Simulation summary

* ordered In1.5Ga0.5O3 in R3, neutral Ga_In (site 2 of 3), 40 atoms per supercell: DFT (PBE) average outward displacement of the defect's nearest neighbors -0.118 Å, maximum atomic displacement in the host lattice 0.162 Å
* cubic CsMnF3 in Pm-3m: AM05 highest spin moment of any atom 4.572 μ_B [experiment: ordered moment 4.77 μB (for Mn, 10 K, neutron powder diffraction)]
* ordered MoS0.5Se1.5 in Cm, 2D slab, 1 monolayer: HSE06@PBE calculated E_g 2.07 eV
* chernovite (yttrium arsenate), (110) surface, 10.0 Å thick layer: MS2 ionisation energy 7.77 eV
* SbNbN2Cl2 in R3m, 2D slab, 2-layer: SCAN (remark: doubtful) workfunction 6.51 eV
* ZrSeTe in P3m1, 2D slab, 1 monolayer: r²SCAN+rVV10 E_vac − E_CBM 4.90 eV
* In6Al4As8SbP in P1: PET-MAD-S 1.6 (machine-learned potential) Hill shear modulus 30.15 GPa, polycrystalline Young's modulus (Hill) 77.37 GPa, highest zone-center phonon frequency of the computed cell 375.8 1/cm, mixing enthalpy with respect to Cm In3Al2As4Sb and Cm In3Al2As4P 2.448 meV atom⁻¹
* Rb3AuGe4 in Pmmn: PW91 calculated E_g 0.88 eV
* In2SiGeO7 in Cm: DFT (PBEsol) (remark: doubtful) m_h* (harmonic average over directions) 2.333 m0
* (010)-oriented ordered W0.5Mo0.5 surface in Cmmm, 4.4 Å thick layer: DFT (PBEsol) workfunction 4.60 eV
* Hf3ZrSe5Te3 in Pm, P substituting for Se (site 2 of 5), 1 in 10: DFT (PBE) (remark: doubtful: it includes the strain energy of another functional's geometry) energy of substitution 1.47 eV
* CuPt-type GaAs0.5Sb0.5: DFT (PBE) unit-cell parameter a 4.235 Å, lattice constant c 20.76 Å
* Mo2SeSTe2, sheet: DFT (PBEsol) (remark: doubtful: the cell and its end members may not have kept one structure) ΔE_mix vs. isostructural 2D MoSTe and 2D MoSeTe -2.721 meV atom⁻¹
* W2Mo2S5Se3 in Cm: HSE06 hybrid DFT calculated largest eigenvalue gap in the neighborhood of the Fermi level 1.399 eV, calculated occupied-unoccupied gap 1.399 eV
* rhombohedral Bi in R-3m, (0001) surface, 15.5 Å film: WC workfunction 3.92 eV [experiment: Bi (rhombohedral, R-3m): work function 4.34 eV]
* (100)-oriented InAl2P3 surface in Cmc21, 12.0 Å thick layer: DFT (PBE) E_vac − E_CBM 3.94 eV
* In5AlN6 in P3m1, neutral v_In (site 1 of 5), relative to the pure elements, supercell of 36 atoms: PET-OMat-S (machine-learned potential) defect formation enthalpy ΔH_f 5.89 eV
* SnGeBi4Te8 in C2/m, sheet, 2 layers: HSE06@PBE E_vac − E_CBM 4.17 eV
* potassium cadmium trichloride in Pm-3m: DFT (PBE) unit-cell parameter a 5.241 Å, ρ 2.974 g/cm^3, average distance from each atom to its closest neighbor 2.838 Å, mean K–neighbor distance (12 nearest neighbors) 3.706 Å [experiment: KCdCl3 (E24, Pnma): density 3.33 g/cm³]
* In5P2AsSb2 in P1, neutral v_In (site 2 of 5), 30 atoms per supercell: r2SCAN meta-GGA average outward displacement of the defect's nearest neighbors -0.642 Å, maximum atomic displacement in the host lattice 2.356 Å
* NbWS2Se2, 2D slab, +1.6% in-plane biaxial strain: DFT (PBE) (remark: doubtful) workfunction 5.44 eV
* Ti5Nb in Cm: r2SCAN meta-GGA DOS within ~0.2 eV of E_F 1.115 states/eV per atom
* In6PAs5 in P1, neutral v_In (site 6 of 6), relative to the pure elements, supercell of 24 atoms: r2SCAN meta-GGA defect formation enthalpy ΔH_f 4.03 eV
* ordered Si2.5Ge1.5C in Cm, neutral v_C (site 1 of 2), 30 atoms per supercell: r2SCAN meta-GGA average outward displacement of the defect's nearest neighbors -0.060 Å, maximum atomic displacement in the host lattice 0.844 Å